DFT results

RbYS2 (space group R-3m) / DFT-PBEsol / Hill shear modulus 28.86 GPa / Young's modulus E in the Hill approximation 71.76 GPa / second-order elastic constant C11 90.38 GPa / second-order elastic constant C12 24.90 GPa / second-order elastic constant C13 26.36 GPa
B2 caesium chloride / DFT-PBEsol / Hill shear modulus 10.91 GPa / Young's modulus E in the Hill approximation 27.40 GPa / second-order elastic constant C11 37.77 GPa / second-order elastic constant C12 9.13 GPa / second-order elastic constant C44 9.09 GPa / Poisson's ratio (Hill) 0.255; vs experiment: shear modulus = 10 GPa (cubic, 293 K, polycrystal average from single-crystal data), Young's modulus = 25.17 GPa (CsCl structure, polycrystal, 298 K, Voigt-Reuss-Hill average of single-crystal constants, from single-crystal elastic constants), C11 = 36.706 GPa (300 K), C12 = 8.89 GPa (single crystal, 300 K), C44 = 8.04 GPa (CsCl type, single crystal, 298 K, adiabatic), Poisson's ratio = 0.27 (cubic, polycrystal, 293 K)
GaBNAs (space group P-6m2, No. 187), -0.5% biaxial strain in the (0001) plane / PBE+D3(BJ) / Hill shear modulus 42.05 GPa / Young's modulus E in the Hill approximation 106.9 GPa / second-order elastic constant C11 402.2 GPa / second-order elastic constant C12 153.3 GPa / second-order elastic constant C13 3.43 GPa / second-order elastic constant C33 29.87 GPa
lithium scandium sulfide LiScS2 (space group R-3m, No. 166) / DFT-PBEsol / Hill shear modulus 40.02 GPa / Young's modulus E in the Hill approximation 98.08 GPa / second-order elastic constant C11 138.1 GPa / second-order elastic constant C12 34.31 GPa / second-order elastic constant C13 27.45 GPa
niobium tungsten silicide NbWSi4 (space group Cmmm, No. 65) / PET-OMat-S (machine-learned potential) / Hill shear modulus 137.7 GPa / Young's modulus E in the Hill approximation 332.6 GPa / Poisson's ratio (Hill) 0.208 / aggregate compressional wave velocity V_P 7.019 km/s / speed of sound (shear waves, polycrystal) 4.264 km/s / Debye temperature from elastic wave velocities 579.0 K
InGaB2N4 (space group I-4, No. 82) / PET-OMAD-S (machine-learned potential) / Hill shear modulus 142.5 GPa / Young's modulus E in the Hill approximation 357.8 GPa / second-order elastic constant C11 421.5 GPa / second-order elastic constant C12 160.8 GPa / second-order elastic constant C13 189.5 GPa / second-order elastic constant C33 295.7 GPa
Hg2SSe (space group P3m1) / DFT-PBEsol / Hill shear modulus 14.60 GPa / Young's modulus E in the Hill approximation 40.23 GPa / second-order elastic constant C11 75.28 GPa / second-order elastic constant C12 47.66 GPa / second-order elastic constant C13 39.61 GPa / second-order elastic constant C33 87.95 GPa
bismuth oxysulphide (space group P-3m1, No. 164) / PET-OMAD-S (machine-learned potential) / Hill shear modulus 40.90 GPa / Young's modulus E in the Hill approximation 108.3 GPa / second-order elastic constant C11 145.5 GPa / second-order elastic constant C12 80.38 GPa / second-order elastic constant C13 79.45 GPa / second-order elastic constant C33 150.3 GPa
AuCu3-type YSn3 (space group Pm-3m, No. 221) / PET-OMAD-S (machine-learned potential) / Hill shear modulus 9.10 GPa / Young's modulus E in the Hill approximation 25.98 GPa / second-order elastic constant C11 61.04 GPa / second-order elastic constant C12 59.83 GPa / second-order elastic constant C44 27.46 GPa / maximum phonon frequency at Γ (simulation cell) 151.7 cm^-1
NbWAl6 (space group Cmmm) / PET-OMat-S (machine-learned potential) / Hill shear modulus 89.34 GPa / Young's modulus E in the Hill approximation 218.7 GPa / Poisson's ratio (Hill) 0.224 / aggregate compressional wave velocity V_P 6.556 km/s / speed of sound (shear waves, polycrystal) 3.909 km/s / Debye temperature from elastic wave velocities 515.9 K
ordered LiBr0.5Cl0.5 (space group P4/mmm, No. 123) / DFT-PBEsol / Hill shear modulus 21.07 GPa / Young's modulus E in the Hill approximation 51.78 GPa / maximum phonon frequency at Γ (simulation cell) 282.6 cm^-1 / formation energy referenced to the Fm-3m phases of LiCl and LiBr 15.36 meV/atom / Poisson's ratio (Hill) 0.229 / aggregate compressional wave velocity V_P 4.493 km/s
ordered Ta0.25Nb0.75P (space group C2, No. 5) / DFT-PBE / Hill shear modulus 114.4 GPa / Young's modulus E in the Hill approximation 286.8 GPa / maximum phonon frequency at Γ (simulation cell) 399.8 cm^-1 / formation energy referenced to the I41md phases of NbP and TaP -1.238 meV/atom / Poisson's ratio (Hill) 0.253 / aggregate compressional wave velocity V_P 6.752 km/s
wurtzite lithium iodide / PET-OMAD-S (machine-learned potential) / Hill shear modulus 3.58 GPa / Young's modulus E in the Hill approximation 9.91 GPa / second-order elastic constant C11 18.99 GPa / second-order elastic constant C12 12.58 GPa / second-order elastic constant C13 11.40 GPa / second-order elastic constant C33 21.30 GPa; vs experiment: LiI (NaCl structure, Fm-3m): Young's modulus = 27.45 GPa (polycrystal, 298 K, Voigt-Reuss-Hill average of single-crystal constants, from single-crystal elastic constants); LiI (rock salt, Fm-3m): shear modulus = 10.89 GPa (single crystal, 295 K, Hill average of single-crystal constants, ultrasonic pulse)
CsRbI2 (space group P4/mmm) / DFT (LDA) / Hill shear modulus 5.58 GPa / Young's modulus E in the Hill approximation 14.77 GPa / maximum phonon frequency at Γ (simulation cell) 87.54 cm^-1 / Poisson's ratio (Hill) 0.324 / aggregate compressional wave velocity V_P 2.303 km/s / speed of sound (shear waves, polycrystal) 1.176 km/s
tetragonal potassium acid fluoride, at 8 GPa / DFT-PBEsol / Hill shear modulus 19.98 GPa / Young's modulus E in the Hill approximation 54.61 GPa / second-order elastic constant C11 98.21 GPa / second-order elastic constant C12 63.77 GPa / second-order elastic constant C13 53.16 GPa
indium aluminum oxide InAlO3 (space group R3m, No. 160) / PW91 / Hill shear modulus 85.92 GPa / Young's modulus E in the Hill approximation 221.8 GPa / second-order elastic constant C11 277.6 GPa / second-order elastic constant C12 133.8 GPa / second-order elastic constant C13 116.5 GPa
ScNi2Si2 (space group Fmmm) / PET-OMAD-S (machine-learned potential) / Hill shear modulus 56.21 GPa / Young's modulus E in the Hill approximation 149.6 GPa / Poisson's ratio (Hill) 0.331 / aggregate compressional wave velocity V_P 6.444 km/s / speed of sound (shear waves, polycrystal) 3.240 km/s / Debye temperature from elastic wave velocities 453.7 K
gallium(III) antimonide-I, at 2 GPa / PET-OMAD-S (machine-learned potential) / Hill shear modulus 26.17 GPa / Young's modulus E in the Hill approximation 68.16 GPa / second-order elastic constant C11 79.55 GPa / second-order elastic constant C12 46.24 GPa / second-order elastic constant C44 35.45 GPa / Poisson's ratio (Hill) 0.302; vs experiment: GaSb (F-43m) at ambient pressure: shear modulus = 34.2 GPa (isotropic average of measured elastic constants), C11 = 88.34 GPa (single crystal, 300 K), C44 = 44.8 GPa (single crystal, 298 K, adiabatic); GaSb (cubic, F-43m) at ambient pressure: Young's modulus = 76 GPa (298 K), C12 = 40.3 GPa; GaSb (sphalerite, F-43m) at ambient pressure: Poisson's ratio = 0.3
lithium beryllium antimonide LiBeSb (space group P4/nmm, No. 129) / PET-OMat-S (machine-learned potential) / Hill shear modulus 18.26 GPa / Young's modulus E in the Hill approximation 47.21 GPa / second-order elastic constant C11 93.22 GPa / second-order elastic constant C12 15.72 GPa / second-order elastic constant C13 19.36 GPa / second-order elastic constant C33 54.99 GPa
half-Heusler ScPdSb (space group F-43m, No. 216) / PET-OMAD-S (machine-learned potential) / Hill shear modulus 44.13 GPa / Young's modulus E in the Hill approximation 115.6 GPa / second-order elastic constant C11 145.9 GPa / second-order elastic constant C12 78.76 GPa / second-order elastic constant C44 52.98 GPa / Poisson's ratio (Hill) 0.310
nickeline (nickel monoarsenide) (space group P63/mmc, No. 194), at 8 GPa / PET-OMAD-S (machine-learned potential) / Hill shear modulus 49.19 GPa / Young's modulus E in the Hill approximation 135.2 GPa / second-order elastic constant C11 229.3 GPa / second-order elastic constant C12 165.1 GPa / second-order elastic constant C13 142.1 GPa / second-order elastic constant C33 261.6 GPa
TaV3 (space group Fm-3m) / PET-OMAD-S (machine-learned potential) / Hill shear modulus 10.59 GPa / Young's modulus E in the Hill approximation 31.10 GPa / maximum phonon frequency at Γ (simulation cell) 257.0 cm^-1 / ΔE_mix vs. Im-3m V and Im-3m Ta 40.10 meV/atom / Poisson's ratio (Hill) 0.469
ordered Cs0.5Li0.5F (space group P4/mmm, No. 123) / DFT-PBEsol / Hill shear modulus 13.94 GPa / Young's modulus E in the Hill approximation 36.44 GPa / maximum phonon frequency at Γ (simulation cell) 281.4 cm^-1 / Poisson's ratio (Hill) 0.307 / aggregate compressional wave velocity V_P 3.765 km/s / speed of sound (shear waves, polycrystal) 1.987 km/s
aluminium antimonide (space group F-43m, No. 216), at 2 GPa / DFT-PBEsol / Hill shear modulus 29.28 GPa / Young's modulus E in the Hill approximation 76.00 GPa / second-order elastic constant C11 89.04 GPa / second-order elastic constant C12 49.41 GPa / second-order elastic constant C44 38.05 GPa; vs experiment: AlSb (F-43m) at ambient pressure: shear modulus = 33 GPa (polycrystal, 298 K), C11 = 89.4 GPa (300 K); AlSb (sphalerite, F-43m) at ambient pressure: C44 = 41.55 GPa (300 K, ultrasonic wave propagation); AlSb (zinc blende, F-43m) at ambient pressure: C12 = 43.41 GPa (300 K); AlSb (zincblende, F-43m) at ambient pressure: Young's modulus = 79.4 GPa (isotropic polycrystal average)